First-principles data

Formula & Symmetry & System & Method & Remark & Result & expt. \\
\hline
Co2NiCu & C2/m & - & GGA-PBE & - & calculated E_gap 0.00 eV & - \\
Th2N2Se & I4/mmm & neutral Th vacancy, 25-atom cell & HSE06+D3(BJ) & doubtful: the moment doesn't fit the electron count, so bands are partly filled on this k-mesh & calculated largest gap near E_F 0.952 eV; calculated HOMO-LUMO gap 0.000 eV; net spin magnetisation per cell 3.5 μ_B; maximum atom-resolved spin moment 0.583 μ_B & - \\
Co3Ir & P63/mmc & (0001) surface plane, film 4.1 angstroms in thickness & GGA-PBE & - & electron work function 5.10 eV & - \\
Mn2As & - & (100) film, about 7 Å thick, with Cu for the outermost Mn & PW91 & - & calculated E_gap 0.00 eV & - \\
Zr2CN & C2/m & - & MACE-MPA-0 (machine-learned potential) & - & formation energy from the elements -1.25 eV per atom & - \\
wurtzite ZnTe & P63mc & (10-10) surface, 3.7 Å film & HSE06@PBE & - & ionization energy 5.84 eV & ZnTe (cubic): ionisation energy = 5.76 eV (298 K, photoelectric threshold) \\
corundum-type Ga2O3 & - & (0001) surface plane, film 9.0 angstroms in thickness & LDA & - & ionization energy 7.17 eV & - \\
orthorhombic GeSe & - & free-standing 2D crystal, 2-layer stack & rev-vdW-DF2 & - & ionization energy 4.76 eV & GeSe (orthorhombic (GeS-type, Pnma)): ionisation energy = 5.47 eV (photoemission) \\
Cs4AgAu3O4 & Fmm2 & - & GGA-PBE & doubtful: it includes the strain energy of another functional's geometry & excess enthalpy over a mechanical mixture of I4/mmm CsAuO and I4/mmm CsAgO -4.352 meV/atom & - \\
AgGaBr4 & C2/m & free-standing 2D crystal, 1L nanosheet & PBE+D3(BJ) & - & average nearest-neighbor distance 2.597 Å; z_max − z_min of the atomic positions 3.029 Å; unit-cell parameter a 3.821 Å; unit-cell parameter b 6.941 Å & - \\
InGa2AlO6 & Cm & - & GGA-PBE & - & formation energy from the elements -2.04 eV per atom & - \\
Sn2S3Se & C2/m & free-standing 2D crystal, 1L nanosheet & r2SCAN+D3(BJ) & - & average nearest-neighbor distance 2.592 Å; z_max − z_min of the atomic positions 3.075 Å; unit-cell parameter a 3.699 Å; unit-cell parameter b 6.399 Å & - \\
2H-WTe2 & P63/mmc & free-standing 2D crystal, 1L nanosheet & GLLB-SC & - & CBM effective mass 0.28 mₑ & - \\
AgCuAs2S2 & Pmn21 & neutral silver vacancy (V_Ag), 24-atom supercell, elemental reference states & SevenNet-0 (machine-learned potential) & - & defect formation energy 0.44 eV & - \\
TiNbSi4 & Amm2 & substitutional germanium on the silicon site (Ge_Si) (site 4 of 4), 12.5% Ge-doped & GGA-PBEsol & - & DOS within ~0.4 eV of E_F 0.412 states/eV per atom & - \\
Mn & Fm-3m & (311) surface, 13.6 Å film & r²SCAN & doubtful & specific surface energy 3.54 J/m^2 & - \\